DFT results

Compound  Symmetry  Case  Theory  Remark  Result  experiment
Mo2Ru2CoIrSi6  Fmm2  -  HSE06  -  calculated band-gap energy 0.00 eV  -
GePb3C3Sn  Amm2  -  r2SCAN  without LO-TO splitting  highest Γ-point phonon frequency 479 cm^-1  -
Sc2RuAg2  I4/mmm  -  HSE06  -  calculated band-gap energy 0.00 eV  -
Ge2SnS2Te  P3m1  -  r2SCAN  -  mass density 5.033 g/cm^3; average distance from each atom to its closest neighbor 2.680 Å; lattice parameter along the a axis 4.001 Å; c 10.84 Å; average distance from the Ge site to its 6 nearest neighbors 2.895 Å  -
GeSi3  P-4m2, no. 115  under an applied pressure of 3 GPa  PET-MAD-S 1.6 (machine-learned potential)  -  V/N 20.1 Å3/atom  -
antifluorite Li2Te  -  -0.5% (001) biaxial strain  r2SCAN  -  calculated min. direct gap 3.847 eV  -
AgBa2Mg  Amm2, no. 38  -  LDA+U  -  calculated band-gap energy 0.00 eV  -
hexagonal GaP  -  -  LDA  -  formation energy -0.38 eV atom⁻¹  GaP (F-43m): formation enthalpy = -103.8 kJ/mol (from red phosphorus)
Mn2Ge  P63/mmc  -0.5% biaxial strain in the (0001) plane  SevenNet-0 (machine-learned potential)  without LO-TO splitting  highest Γ-point phonon frequency 235 cm^-1  -
MoN3Ti2Zr6  C2/m, no. 12  uniaxially strained by -1% along [010]  r2SCAN+rVV10  -  V/N 16.7 Å3/atom  -
Cs2S4ScY  P-3m1, no. 164  -  r2SCAN  without LO-TO splitting  highest Γ-point phonon frequency 337 cm^-1  -
MgAg2SnTe4  I-4  -  r2SCAN  -  lattice parameter along the a axis 6.494 Å; c 12.76 Å; mass density 5.364 g/cm^3; average distance from each atom to its closest neighbor 2.790 Å  -
AlIn3P2  Ibam, no. 72  -  HSE06  -  formation energy -0.06 eV atom⁻¹  -
Cd4S3Se3Zn2  P3m1, no. 156  -  PBEsol  -  lattice parameter along the a axis 4.087 Å; c 20.28 Å; mass density 5.172 g/cm^3; average distance from each atom to its closest neighbor 2.479 Å  -
Cl3I3In2KY  P1, no. 1  -  HSE06  -  calculated band-gap energy 3.86 eV  -
MoNb3Ru2  P4/mmm, no. 123  -  HSE06  -  wavenumber of the lowest-lying optical phonon at the Brillouin zone centre (negative if imaginary) 97.45 cm^-1  -
Al2InSb3  I-4m2, no. 119  -  PBEsol  -  Debye temperature ΘD from the average sound velocity 245.8 K  -
Al2Te3  P3m1  -  LDA  -  calculated band-gap energy 0.49 eV  Al2Te3 (hexagonal, P63mc): band gap = 2.3 eV
CuPt  Pm-3m, no. 221  -  r2SCAN  without LO-TO splitting  highest Γ-point phonon frequency 212 cm^-1  -
Be2HgSe4Zn  P3m1, no. 156  -  r2SCAN+D4  doubtful: it includes the strain energy of another functional's geometry  formation energy -0.65 eV atom⁻¹  -
CsGeS2Te  P1, no. 1  -  PBEsol  -  formation energy -0.58 eV atom⁻¹  -
Ge2SSe  I41/amd  -  BEEF-vdW  -  calculated min. direct gap 0.181 eV  Ge2SSe (alloy, Pnma): smallest direct gap = 1.38 eV (polarised absorption and photoreflectance)
NbTiSi4  C2/m  -  PBEsol  -  formation energy -0.51 eV atom⁻¹  -
PbFCl-type OSZr  -  -  LDA  -  calculated band-gap energy 0.55 eV  -
BTeZr2  P6_3/mmc, no. 194  -  r2SCAN  -  phonon-limited basal-plane resistivity at 300 K 33.02 μΩ-cm; phonon-limited electrical resistivity ρc at 300 K 47.60 μΩ-cm; electron-phonon coupling constant λ 0.488; mean free path of electrons at 300 K 4.652 nm  -
CMgN2  P6_3/mmc, no. 194  under +2.25% shear between [1-100] and [11-20]  LDA  -  calculated band-gap energy 3.44 eV  -
ScZn2  P-62m, no. 189  -  HSEsol  -  calculated band-gap energy 0.00 eV  -
WAs2  C2/m  -1.2% biaxial strain in the (010) plane  r2SCAN  -  V/N 16.8 Å3/atom  -
MoNbPtTi  F-43m, no. 216  in the TiNbMoCo lattice  r2SCAN  -  average distance from each atom to its closest neighbor 2.690 Å; average distance from the Pt site to its 8 nearest neighbors 2.690 Å  -
AuPd7  Fm-3m, no. 225  -  HSE06  -  wavenumber of the lowest-lying optical phonon at the Brillouin zone centre (negative if imaginary) 86.36 cm^-1  -
AlBrCuGaS3  Cm, no. 8  under +3% shear between [001] and [010]  PET-MAD-S 1.6 (machine-learned potential)  -  energy difference ΔE with respect to the unstrained lattice 1.565 meV/atom; shear component of the stress tensor 0.786 GPa  -
CdHg2STe3Zn  Amm2, no. 38  (001) in-plane biaxial strain of -2.4%, no out-of-plane cell relaxation  PBEsol  -  wavenumber of the lowest-lying optical phonon at the Brillouin zone centre (negative if imaginary) 15.53 cm^-1  -